DFT results

Crystal & Symmetry & Method & Result & measured \\
\hline
EuSe2 & I4/mcm & PBE+D3 & length of lattice vector a 6.288 angstrom; c lattice constant 7.531 angstrom & a = 6.396, c = 7.859 Å (tetragonal, single crystal, 273 K, single-crystal X-ray diffraction) \\
pyrite-type nickel disulfide & Pa$\bar{3}$ & PBE0 & length of lattice vector a 5.742 angstrom & a = 5.676 Å (135 K, diffraction) \\